Within rigid-ion Morse (force field), hexagonal ordered Mg₀.₅Zn₀.₅O [P6̄m2] (+1.6% uniaxial strain along [0001]) (remark: without LO-TO splitting) is found to have a top zone-centre optical mode of 610 cm-1.
monoclinic Ta₄Fe₂S₅Se₅ [Cm] (spins ferromagnetic) was studied in PBE+D3(BJ), where its cell volume per atom equals 19.9 A^3/atom.
monoclinic SbNiS₃ [C2/m] was studied in rVV10, where its density of states within about 0.2 eV of the Fermi energy equals 0.490 states/eV per atom, its shear modulus (VRH average) equals 13.47 GPa, its Hill Young's modulus EH equals 37.64 GPa, its νH equals 0.397, its longitudinal wave velocity of the polycrystalline aggregate equals 4.170 km s⁻¹ and its polycrystalline shear wave velocity equals 1.722 km s⁻¹.
Nb5P6 [P63/mcm] (+1.5% biaxial strain in the (0001) plane) was studied in GGA-PBEsol, where its calculated energy gap equals 0.00 eV.
Within GGA-PBEsol, Ga2PAs [P3m1] (+2.4% biaxial strain in the (0001) plane, other dimensions held) is found to have a lowest zone-center optical phonon frequency (negative if imaginary) of 66.18 cm-1.
Within GGA-PBEsol, an isolated sheet of platinum ditelluride (+1% biaxial strain in its plane) (remark: without LO-TO splitting) is found to have a top zone-centre optical mode of 180 cm-1.
Within GGA-PBE, Fe6GeSi [P4/mmm] (-1% biaxial strain in the (001) plane) is found to have a density of states within about 0.2 eV of the Fermi energy of 0.728 states/eV per atom, a spin polarization P close to the Fermi level of -61.85 %, a maximum local spin moment of 2.156 μ_B, an E_strain of 1.329 meV per atom and a half-trace of the in-plane stress tensor (compression negative) of -1.847 GPa.
alpha-germanium telluride (+3% biaxial strain in the (0001) plane, other dimensions held) was studied in MACE-MPA-0 (machine-learned potential), where its E_strain equals 14.45 meV per atom and its half-trace of the in-plane stress tensor (compression negative) equals 2.567 GPa.
Within r2SCAN+rVV10, Li2CaGeO4 [I-42m] is found to have a calculated energy gap of 4.86 eV.
Within CHGNet 0.3.0 (machine-learned potential), hexagonal intermetallic Ru₇Rh₃ [P6̄m2] (+1.5% shear strain between [1-100] and [0001]) is found to have an E_strain of 0.381 meV per atom and a τ of 0.575 GPa.
rhombohedral MgPbSeTe [R3m] was studied in GGA-PBE, where its lowest zone-center optical phonon frequency (negative if imaginary) equals 57.52 cm-1.
Within PET-OMAD-S (machine-learned potential), orthorhombic tantalum titanium silicide (TaTiSi₂) [Cmmm] is found to have a cell volume per atom of 15.0 A^3/atom.
Within GGA-PBE, trigonal Nb₂CN [P3̄m1] (-1% biaxial strain in the (0001) plane) is found to have a density of states within about 0.2 eV of the Fermi energy of 0.392 states/eV per atom.
Within LDA, Sn2CGe [P-4m2] (at 1.5 GPa) is found to have a calculated energy gap of 0.00 eV.
tetragonal lanthanum manganese phosphide (LaMn₄P₄) [I4/m] was studied in GGA-PBE, where its maximum local spin moment equals 0.000 μ_B.
rhombohedral silver aluminate [R3m] was studied in GGA-PBE, where its lattice parameter a equals 2.897 Å, its c equals 18.39 Å, its ρ equals 6.217 g/cm3, its average nearest-neighbor distance equals 1.996 Å, its min. Al–1NN distance equals 1.921 Å and its largest Al–ligand distance in the first coordination shell equals 1.956 Å.
Within MEAM (force field), NiTi [P21/m] (-4.5% biaxial strain in the (010) plane) (remark: doubtful: it relaxed to a cell whose proportions differ from the given one's by over 8%) is found to have an E_strain of 29.75 meV per atom and a half-trace of the in-plane stress tensor (compression negative) of -8.093 GPa.
TiV4Si3 [I4/mcm] (+2.4% biaxial strain in the (001) plane) was studied in GGA-PBE, where its E_strain equals 17.91 meV per atom and its half-trace of the in-plane stress tensor (compression negative) equals 8.929 GPa.
trigonal ordered In₀.₅Ga₀.₅Sb [P3m1] was studied in r²SCAN, where its lowest zone-center optical phonon frequency (negative if imaginary) equals 35.50 cm-1.
Within PET-OMAD-S (machine-learned potential), hexagonal Y₃CF₅ [P6̄2m] (at 2 GPa) is found to have a cell volume per atom of 13.8 A^3/atom.
Within r²SCAN, rhombohedral Hf₇CN₆ [R3̄m] is found to have a lattice parameter a of 3.203 Å, a c of 54.92 Å, a ρ of 13.73 g/cm3, an average nearest-neighbor distance of 2.256 Å, a min. Hf–1NN distance of 2.252 Å and a largest Hf–ligand distance in the first coordination shell of 2.307 Å.
rhombohedral gadolinium cobalt carbide (GdCo₁₂C₆) [R3̄m] was studied in PBE+U, where its magnetic moment per atom equals 0.24 μB/atom.
Within GGA-PBEsol, galena (lead sulfide) is found to have a cell volume per atom of 25.6 A^3/atom. Measurements on it find a volume of 26.15 Å³/atom (diffraction).
γ-silicon nitride [Fd3̄m] was studied in AM05 (remark: doubtful: it includes the strain energy of another functional's geometry), where its formation energy equals -1.08 eV per atom. Measurements on it find a formation enthalpy of -1.149 eV/atom (powder, oxide melt drop solution calorimetry).
tetragonal ScIn₆BN₈ [P4̄2m] was studied in GGA-PBEsol, where its average electron effective mass equals 0.14 m_0.
Within MACE-MPA-0 (machine-learned potential), tetragonal RuCePO [P4/nmm] (at 15 GPa) is found to have a cell volume per atom of 14.6 A^3/atom.
hexagonal potassium sodium sulfide (K₅NaS₃) [P6̄2m] was studied in GGA-PBEsol (remark: doubtful), where its orientationally averaged effective hole mass (harmonic average) equals 0.839 m_0.
Within revPBE, trigonal yttrium scandium indium nitride (YScInN₃) [P3m1] (remark: doubtful: it includes the strain energy of another functional's geometry) is found to have a formation energy of -1.14 eV per atom.
Within r²SCAN, hexagonal hafnium molybdenum nitride (HfMoN₂) [P6̄m2] (-1% biaxial strain in the (0001) plane) is found to have a cell volume per atom of 10.7 A^3/atom.
Within GGA-PBEsol, orthorhombic lead tin telluride (PbSnTe₂) [Pmm2] is found to have a cell volume per atom of 32.3 A^3/atom.
Within vdW-DF-C09, monoclinic intermetallic Co₇Cu [C2/m] (+1% uniaxial strain along [001], other dimensions held) is found to have a magnetic moment per atom of 1.40 μB/atom.
rhombohedral GeGa₂Te₄ [R3̄m] was studied in rev-vdW-DF2, where its density of states within about 0.2 eV of the Fermi energy equals 0.398 states/eV per atom.